r2SCAN gives cubic CdS [F-43m] a cell volume per atom of 25.4 Å3/atom. In the lab, it shows a volume of 24.81 Å³/atom (diffraction). r2SCAN+rVV10 predicts that In2BiAs [I-42d] has a cell volume per atom of 32.6 Å3/atom. r2SCAN gives Sr7Zr(BO3)6 [R-3] a cell volume per atom of 13.3 Å3/atom. r2SCAN predicts that RbBaCoH6 [F-43m] has a cell volume per atom of 14.0 Å3/atom. r2SCAN predicts that Li2BaTe2 [I4/mmm] has a cell volume per atom of 28.7 Å3/atom. r2SCAN predicts that MgMnTe4 [P21/c] has a cell volume per atom of 28.9 Å3/atom. r2SCAN gives Mn2Ga [I4/mmm] a cell volume per atom of 14.5 Å3/atom. r2SCAN predicts that Ho6NiSe5 [C2/m] has a cell volume per atom of 23.5 Å3/atom. r2SCAN gives SrAg10Al2 [P4/nmm] a cell volume per atom of 18.7 Å3/atom. r2SCAN+U predicts that NiV9O15 [P-1] has a cell volume per atom of 10.1 Å3/atom. r2SCAN gives Ta2MnFe3 [P63/mmc] a cell volume per atom of 13.5 Å3/atom. r2SCAN+rVV10 gives CuPt-ordered GaAlAs2 a cell volume per atom of 22.6 Å3/atom. r2SCAN+U gives ZnMnFe4O8 [F-43m] a cell volume per atom of 10.9 Å3/atom. r2SCAN gives LiSr2Cu2 [Cmmm] a cell volume per atom of 28.2 Å3/atom. r2SCAN+U predicts that BaCrF5 [P212121] has a cell volume per atom of 14.0 Å3/atom. r2SCAN+rVV10 gives Rb2AsCl5 [P21/c] a cell volume per atom of 29.0 Å3/atom. r2SCAN gives MnCoGa [I4mm] a cell volume per atom of 12.8 Å3/atom. r2SCAN gives Ca2AlCrO5 [Ima2] a cell volume per atom of 11.7 Å3/atom. r2SCAN predicts that Ti3TeS5 [P3m1] has a cell volume per atom of 21.5 Å3/atom. HSE06 predicts that Ba2AgO3 [Immm] has a cell volume per atom of 18.1 Å3/atom. r2SCAN predicts that Hf6ON [R-3] has a cell volume per atom of 17.2 Å3/atom. r2SCAN gives MnP-type PdSi a cell volume per atom of 14.8 Å3/atom. Measurements on it find a volume of 14.65 Å³/atom (diffraction). r2SCAN gives LaIr2O6 [P-31m] a cell volume per atom of 13.6 Å3/atom. r2SCAN predicts that Sr2SnO4 [Cmce] has a cell volume per atom of 14.9 Å3/atom. r2SCAN+U gives Mn2Sn3O8 [C2/m] a cell volume per atom of 13.0 Å3/atom. r2SCAN gives cubic AlAs a cell volume per atom of 22.9 Å3/atom. Experimentally, it has a volume of 22.67 Å³/atom (diffraction). r2SCAN+rVV10 predicts that La4N2Cl [P-3m1] (non-spin-polarized) has a cell volume per atom of 23.5 Å3/atom. r2SCAN gives ilmenite MgSnO3 a cell volume per atom of 11.3 Å3/atom. r2SCAN+U gives MnTi2O5 [Cmcm] a cell volume per atom of 11.8 Å3/atom. r2SCAN+rVV10 gives Ca6ZrSe8 [Fm-3m] a cell volume per atom of 26.8 Å3/atom. r2SCAN predicts that kesterite Cu2BeSnSe4 has a cell volume per atom of 21.5 Å3/atom. r2SCAN+rVV10 predicts that Ca5Sb3Cl [P63/mcm] has a cell volume per atom of 27.7 Å3/atom.